DFT results

Ag<sub>3</sub>Sc<sub>3</sub>ZrSe<sub>8</sub> (space group R-3m); r²SCAN; B<sub>0</sub>: 58 GPa
Rb<sub>2</sub>Cr<sub>2</sub>TiSe<sub>6</sub> (space group C2/m); r2SCAN+rVV10; spin splitting between the valence band edges: 0.07 eV; CBM offset between the two spin channels: 0.04 eV
Ni₂FeScC (space group P4/mmm); r²SCAN; CIELAB lightness L*: 73; CIELAB a*: 1; CIELAB b*: 5; colour coordinate C* (CIELAB): 5
Ni<sub>6</sub>Be<sub>5</sub>B (space group Cmmm); r²SCAN; net magnetization: 0.10 Bohr magnetons per atom
Cs2TeSe4 (space group C2/m); r2SCAN+rVV10; modulus of rigidity (G): 9.6 GPa; modulus of elasticity: 24.6 GPa; Poisson ratio (ν): 0.28; volumetric mass density: 4.79 g/cm3; bulk modulus (K): 17.5 GPa; universal anisotropy index A^U: 0.97
SrMg<sub>4</sub>Ga<sub>2</sub> (space group Cmmm); r²SCAN; real part ε<sub>1</sub> of the complex permittivity for 633 nm light: -11; optical dielectric constant (imaginary part, 633 nm): 22
C<sub>6</sub>H<sub>4</sub>ClIO (space group P2<sub>1</sub>/c); r2SCAN+rVV10; volume per atom: 13.5 A^3/atom [measured: volume = 14.23 Å³/atom (296 K, diffraction)]
MgCd<sub>3</sub>Br<sub>8</sub> (space group R-3m); r2SCAN+rVV10; ΔE(VB1–VB2): 0.00 eV
AgBi4S7 (space group Cm); r2SCAN+rVV10; avg. Bader charge (Ag): 0.57 e; avg. Bader charge (Bi): 1.36 e; avg. Bader charge (S): -0.86 e
CsCrVI<sub>6</sub> (space group P312); r2SCAN+U+rVV10; avg. Bader charge (Cs): 0.85 e; avg. Bader charge (Cr): 1.27 e; avg. Bader charge (V): 1.24 e; avg. Bader charge (I): -0.56 e
CoSbO<sub>4</sub> (space group Cmmm); r2SCAN+U; stiffness coefficient c<sub>44</sub>: 137 GPa; stiffness coefficient c<sub>55</sub>: 148 GPa; stiffness coefficient c<sub>66</sub>: 52.9 GPa
Ti<sub>8</sub>C<sub>3</sub>ON<sub>3</sub> (space group R-3m); r²SCAN; Ti 3d PDOS at E<sub>F</sub> (states/eV/Ti atom): 0.95; C 2p PDOS at E<sub>F</sub> (states/eV/C atom): 0.11; O 2p PDOS at E<sub>F</sub> (states/eV/O atom): 0.068; N 2p PDOS at E<sub>F</sub> (states/eV/N atom): 0.14